compound, symmetry, system, measured, theory, remark, result
vanadium(II) sulfide, P-6m2, -, VS (P63/mmc): volume 14.21 Å³/atom (diffraction), r²SCAN, -, volume 13 Å³/atom
chalcopyrite cadmium tin diphosphide, I-42d, -, formation enthalpy -89.8 kJ/mol, LAK, doubtful: it includes the strain energy of another functional's geometry, formation energy -0.2 eV/atom
Cs2La2ZnCdSe6, Amm2, -, -, r²SCAN, -, formation energy -1.7 eV/atom
MnPdNi2, C2/m, -, -, AM05, -, density of states within about 0.4 eV of the Fermi level 1.173 states/eV per atom; spin polarisation near the Fermi level -1.65 %; largest spin moment on one atom 3.441 μB
MgTaGe, P4/nmm, -, -, PET-OMAD-S (machine-learned potential), without LO-TO splitting, highest zone-center phonon frequency 272 cm-1
MgCd4Se5, R3m, -, -, PET-OMAD-S (machine-learned potential), -, volume 28 Å³/atom
aluminium nitride, R3m, -, "AlN (hexagonal, P63mc): formation enthalpy -318 kJ/mol (298 K)", r²SCAN, -, formation energy -1.6 eV/atom
MoPtAl2, P4/mmm, -3% (001) biaxial strain, -, HSEsol+SOC, -, lowest optical phonon at the zone centre (negative if imaginary) 95.90 cm⁻¹
CdMgZnTe3, Cc, -, -, PBEsol+U, doubtful: it includes the strain energy of another functional's geometry, energy of mixing from CdZn2Te3 and CdMg2Te3 in the Cc structure 4.587 meV/atom
LaGd2In, P4/mmm, -, -, HSE06, not the ground state, formation energy -0.2 eV/atom
PbGeSi3, R3m, lattice parameters set to SnGeSi3 values, -, r²SCAN, without LO-TO splitting, highest zone-center phonon frequency 488 cm-1
Sr3BN3, P4/mmm, -, -, r2SCAN0, -, volume 17 Å³/atom
CuGeAs2, I-42d, -, -, PET-OMAD-S (machine-learned potential), -, volume 21 Å³/atom
Ga2AlN2As, P3m1, at 6 GPa, -, PET-MAD-S 1.6 (machine-learned potential), without LO-TO splitting, highest zone-center phonon frequency 740 cm-1
NaRa2O6I, Fm-3m, -, -, TM, -, formation energy -2.0 eV/atom
CaCd2GeSi, I4mm, lattice parameters set to CaAg2GeSi values, -, PBEsol, -, "density of states within about 0.2 eV of the Fermi level 0.393 states/eV per atom; Drude plasma energy (mean over directions) 4.743 eV; Drude plasma energy (in the basal plane) 4.563 eV; Drude plasma energy (along c) 5.083 eV; resistivity times mean free path, ρλ (mean over directions) 14.88 10⁻¹⁶ Ω m²; resistivity times mean free path, ρλ (in the basal plane) 17.98 10⁻¹⁶ Ω m²"
Mg2InSbN4, Pmn21, -, -, PBEsol, -, bulk modulus 126 GPa
In3B3As4Sb2, P3m1, -, -, LDA, doubtful: it includes the strain energy of another functional's geometry, formation energy 0.4 eV/atom
K3TaS2Se2, Fmm2, -, -, r²SCAN, -, formation energy -1.4 eV/atom
TaRuCo, P63/mmc, -3% uniaxial strain along [0001], -, v2-sregTM, -, density of states within about 0.2 eV of the Fermi level 0.630 states/eV per atom
HfZrZnIn, I4/mmm, -, -, PBEsol, -, volume 19 Å³/atom
BaCuAs, P-6m2, on the lattice of BaCuP, -, AM05, -, density of states within about 0.2 eV of the Fermi level 0.362 states/eV per atom; mean Fermi velocity 1.974 10⁵ m/s
K2NaAg3Sb2, R-3m, -, -, PBEsol, -, hole mass (harmonic mean over directions) 0.572 m_e; elastic constant C11 42.59 GPa; elastic constant C12 14.04 GPa; elastic constant C13 12.50 GPa; elastic constant C33 45.16 GPa
Ga4Ge2TeSe, I-4, -, -, PBEsol, -, volume 25 Å³/atom